Computed values

When Co$_2$Na$_5$S$_4$Br (space group I4mm, #107) is calculated with PBEsol, the lattice parameter a is 8.978 angstrom, the cell length c is 6.086 angstrom, the ρ is 2.986 g/cm³ and the average nearest-neighbor distance ⟨d$_{NN}$⟩ is 2.540 angstrom. In experiments on it, a = 9.146, c = 6.256 Å (single crystal, 293 K, single-crystal X-ray diffraction). We ran HSE06 on chalcopyrite AlAgSe$_2$ (space group I-42d, #122) (under biaxial strain of -1% in the (001) plane) and found that its lattice parameter a is 5.947 angstrom, its cell length c is 11.12 angstrom, its ρ is 4.944 g/cm³, its average nearest-neighbor distance ⟨d$_{NN}$⟩ is 2.461 angstrom, its minimum first-shell distance around Ag is 2.661 angstrom and its maximum first-shell Ag–neighbour separation r$_{max}$ is 2.661 angstrom. When unstrained AlAgSe2 (chalcopyrite, I-42d) is measured, a = 5.956, c = 10.75 Å and the density is 5.07 g/cm³ (X-ray). When UAs$_2$ (space group Pnma, #62) (under biaxial strain of +3.6% in the (100) plane) is calculated with PBEsol, the lattice parameter a is 6.689 angstrom, the unit-cell parameter b is 3.959 angstrom, the cell length c is 9.580 angstrom, the ρ is 10.15 g/cm³, the average nearest-neighbor distance ⟨d$_{NN}$⟩ is 2.796 angstrom and the minimum first-shell distance around As is 2.652 angstrom. We ran r²SCAN on BiIn$_2$IrO$_8$ (space group Cmmm, #65) and found that its lattice parameter a is 6.746 angstrom, its unit-cell parameter b is 6.927 angstrom, its cell length c is 6.558 angstrom, its ρ is 8.224 g/cm³ and its average nearest-neighbor distance ⟨d$_{NN}$⟩ is 2.016 angstrom. When In$_2$AuTi$_3$ (space group P4/mmm, #123) (under biaxial strain of -1.5% in the (001) plane) is calculated with r²SCAN, the lattice parameter a is 2.935 angstrom, the cell length c is 12.54 angstrom, the ρ is 8.766 g/cm³, the average nearest-neighbor distance ⟨d$_{NN}$⟩ is 2.886 angstrom, the minimum first-shell distance around In is 2.935 angstrom and the maximum first-shell In–neighbour separation r$_{max}$ is 3.002 angstrom. When GeSiO$_4$ (space group C222$_1$, #20) is calculated with PBEsol, the lattice parameter a is 7.076 angstrom, the unit-cell parameter b is 7.080 angstrom, the cell length c is 7.014 angstrom, the ρ is 3.114 g/cm³, the average nearest-neighbor distance ⟨d$_{NN}$⟩ is 1.649 angstrom and the minimum first-shell distance around O is 1.630 angstrom. We ran r²SCAN on CoGaF$_6$ (space group R-3, #148) (P = 5 GPa) and found that its lattice parameter a is 4.706 angstrom, its cell length c is 13.20 angstrom, its ρ is 4.774 g/cm³, its average nearest-neighbor distance ⟨d$_{NN}$⟩ is 1.887 angstrom, its minimum first-shell distance around Co is 1.896 angstrom and its maximum first-shell Co–neighbour separation r$_{max}$ is 1.896 angstrom. When Mn$_4$Ti$_6$ZrHf (space group I4/mmm, #139) (P = 5 GPa) is calculated with r²SCAN, the lattice parameter a is 4.222 angstrom, the cell length c is 19.98 angstrom, the ρ is 7.242 g/cm³, the average nearest-neighbor distance ⟨d$_{NN}$⟩ is 2.589 angstrom, the minimum first-shell distance around Mn is 2.489 angstrom and the maximum first-shell Mn–neighbour separation r$_{max}$ is 2.593 angstrom. We ran HSE06 on Mg2Hg4Se5S (space group P1) and found that its lattice parameter a is 7.396 angstrom, its unit-cell parameter b is 7.427 angstrom, its cell length c is 7.429 angstrom, its ρ is 6.369 g/cm³ and its average nearest-neighbor distance ⟨d$_{NN}$⟩ is 2.573 angstrom. When Sn$_4$Cu$_2$NbZr (space group Cm, #8) (P = 8 GPa) is calculated with r²SCAN, the lattice parameter a is 17.04 angstrom, the unit-cell parameter b is 5.680 angstrom, the cell length c is 9.004 angstrom, the ρ is 8.984 g/cm³, the average nearest-neighbor distance ⟨d$_{NN}$⟩ is 2.716 angstrom and the minimum first-shell distance around Zr is 2.916 angstrom. We ran r²SCAN on Al$_3$CuRh$_4$ (space group Pmmm, #47) (P = 3 GPa) and found that its lattice parameter a is 2.957 angstrom, its unit-cell parameter b is 4.175 angstrom, its cell length c is 8.351 angstrom, its ρ is 8.955 g/cm³, its average nearest-neighbor distance ⟨d$_{NN}$⟩ is 2.532 angstrom and its minimum first-shell distance around Rh is 2.520 angstrom. When Hf$_3$SiO (space group Cmcm, #63) (P = 4.5 GPa) is calculated with r²SCAN, the lattice parameter a is 3.403 angstrom, the unit-cell parameter b is 10.85 angstrom, the cell length c is 8.305 angstrom, the ρ is 12.56 g/cm³, the average nearest-neighbor distance ⟨d$_{NN}$⟩ is 2.326 angstrom and the minimum first-shell distance around Si is 2.634 angstrom.